{"formula": "trigonal NbSTe", "sg": "P-3m1", "case": "P3m1 configuration, 25% heteroatomic pairs", "xc": "PET-MAD-S 1.6 (machine-learned potential)", "remark": "doubtful: it includes the strain energy of another functional's geometry", "formation energy [eV per atom]": -0.9}
{"formula": "tetragonal RhCoAl2", "sg": "P4/mmm", "xc": "WC", "density of states within about 0.2 eV of the Fermi level [states/eV per atom]": 0.354, "mean Fermi velocity [10⁵ m/s]": 3.576, "spin polarisation near the Fermi level [%]": 23.98, "largest spin moment on one atom [μB]": 0.250}
{"formula": "trigonal TiSiC2", "sg": "P3m1", "xc": "PW91", "remark": "doubtful", "electron effective mass [electron masses]": 0.88}
{"formula": "MoSSe", "case": "2D sheet", "xc": "DFT (PBE)", "electron affinity [eV]": 4.1}
{"formula": "orthorhombic HfTi3O8", "sg": "C222", "xc": "r2SCAN meta-GGA", "formation energy [eV per atom]": -3.4}
{"formula": "rhombohedral HfVCN", "sg": "R3m", "xc": "DFT (PBEsol)", "formation energy [eV per atom]": -1.1}
{"formula": "orthorhombic PtNiSi2", "sg": "Pmn21", "xc": "DFT (PBEsol)", "density of states within about 0.2 eV of the Fermi level [states/eV per atom]": 0.281}
{"formula": "orthorhombic Al2Se2ClBr", "sg": "Pmm2", "case": "+2.4% equibiaxial strain in (001)", "xc": "PBEsol+D3(BJ)", "energy relative to the unstrained cell [meV/atom]": 9.891, "mean in-plane stress, positive in tension [GPa]": 3.197}
{"formula": "cubic calcium hafnium oxide", "case": "at a pressure of 6 GPa", "xc": "DFT (PBE)", "electron effective mass [electron masses]": 0.51}
{"formula": "rhombohedral LaYAl2O6", "sg": "R32", "case": "-1% strain applied along the [0001] axis", "xc": "DFT (PBE)", "volume [Å³ per atom]": 11}
{"formula": "trigonal HfTaAlC", "sg": "P-3m1", "case": "-2.4% strain applied along the [0001] axis", "xc": "DFT (PBEsol)", "calculated band gap [eV]": 0.0}
{"formula": "LiNbS3", "sg": "R3c", "case": "-4.5% biaxial strain in the (0001) plane, other dimensions held", "xc": "r2SCAN meta-GGA", "mean distance to the nearest neighbour [Å]": 2.323, "shortest distance from Nb to its first shell of neighbours [Å]": 2.298, "longest distance from Nb to its first shell of neighbours [Å]": 2.298}
{"formula": "monoclinic lithium metaborate", "case": "-1.5% strain applied along the [001] axis", "xc": "CHGNet 0.3.0 (machine-learned potential)", "remark": "doubtful: it relaxed to a cell whose proportions differ from the given one's by over 8%", "volume [Å³ per atom]": 10, "expt.": "unstrained LiBO2 (P21/c): volume = 9.26 Å³/atom (diffraction)"}
{"formula": "3R-tungsten(IV) sulfide", "case": "-3% equibiaxial strain in (0001)", "xc": "PET-OMAD-S+D3(BJ) (machine-learned potential)", "volume [Å³ per atom]": 16, "expt.": "unstrained WS2 (R3m): volume = 17.74 Å³/atom (diffraction)"}
{"formula": "cubic perovskite strontium titanium trioxide", "xc": "optB88-vdW", "volume [Å³ per atom]": 12, "expt.": "volume = 11.91 Å³/atom (diffraction)"}
{"formula": "orthorhombic sodium tetrabromogallate (NaGaBr4)", "sg": "Cmcm", "xc": "PBEsol+D3(BJ)", "calculated band gap [eV]": 3.1}
{"formula": "orthorhombic carborundum (SiC)", "sg": "Pmm2", "case": "+2.4% equibiaxial strain in (010)", "xc": "DFT (PBE)", "remark": "doubtful", "energy relative to the unstrained cell [meV/atom]": 14.03}
{"formula": "Ti3VO8", "sg": "Cmmm", "xc": "WC", "calculated band gap [eV]": 0.0}
{"formula": "tetragonal Mn3AgN", "sg": "P-4m2", "xc": "DFT (PBEsol)", "volume [Å³ per atom]": 12, "expt.": "Mn3AgN (Pm-3m): volume = 12.99 Å³/atom (diffraction)"}
{"formula": "Y2CoMnO6", "sg": "P21/c", "xc": "r2SCAN meta-GGA", "largest spin moment on one atom [μB]": 3.020}
{"formula": "cubic tripotassium antimonide", "sg": "Fm-3m", "case": "in the K3Bi lattice", "xc": "DFT-LDA", "lowest optical phonon at the zone centre (negative if imaginary) [cm⁻¹]": 57.39}
{"formula": "MoSeTe", "case": "2D sheet, ΔL/L0 = +1.5% along the in-plane direction orthogonal to a shortest lattice vector, other dimensions clamped", "xc": "PET-OMat-S (machine-learned potential)", "remark": "without LO-TO splitting", "highest zone-center phonon [cm⁻¹]": 313}
{"formula": "monoclinic HfZrGe2O8", "sg": "Pm", "xc": "RPBE", "remark": "doubtful: it includes the strain energy of another functional's geometry", "formation energy [eV per atom]": -2.2}
{"formula": "In2NP", "sg": "P3m1", "xc": "DFT-LDA", "formation energy [eV per atom]": 0.0}
{"formula": "L12 Ag3Au", "sg": "Pm-3m", "xc": "revPBE", "density of states within about 0.2 eV of the Fermi level [states/eV per atom]": 0.304}
{"formula": "tetragonal KNaTa2O6", "sg": "P4/mmm", "case": "+1.2% equibiaxial strain in (110)", "xc": "DFT (PBE)", "volume [Å³ per atom]": 13}
{"formula": "rock-salt columbium carbide", "xc": "AM05", "elastic constant C44 [GPa]": 176.7, "Poisson's ratio (Hill average)": 0.225, "longitudinal speed of sound in a polycrystal [km/s]": 8.852, "transverse speed of sound in a polycrystal [km/s]": 5.273, "elastic Debye temperature [K]": 780.9, "expt.": "C44 = 150 GPa (rock salt, single crystal), Poisson's ratio = 0.227, Debye temperature = 742 K (from elastic constants, per gram-atom of alloy)"}
{"formula": "VSSe", "case": "2D sheet, in-plane εxx = εyy = +0.5%", "xc": "SevenNet-0 (machine-learned potential)", "energy relative to the unstrained cell [meV/atom]": 0.213, "mean in-plane stress, positive in tension [N/m]": 0.216}
{"formula": "tetragonal Ba2SrHf3O9", "sg": "P4/mmm", "xc": "DFT (PBE)", "remark": "doubtful", "hole mass (harmonic mean over directions) [m_e]": 1.253}
{"formula": "monoclinic IrPdGeSi", "sg": "Pm", "xc": "DFT (PBE)", "density of states within about 0.2 eV of the Fermi level [states/eV per atom]": 0.189}
{"formula": "Ge3Si3N8", "sg": "C2", "case": "+1.6% uniaxial strain along [001]", "xc": "DFT (PBEsol)", "volume [Å³ per atom]": 10}
{"formula": "HfSSe", "sg": "P-3m1", "case": "P-3m1 order with 38% unlike pairs", "xc": "r2SCAN meta-GGA", "remark": "doubtful: it includes the strain energy of another functional's geometry", "formation energy [eV per atom]": -1.7}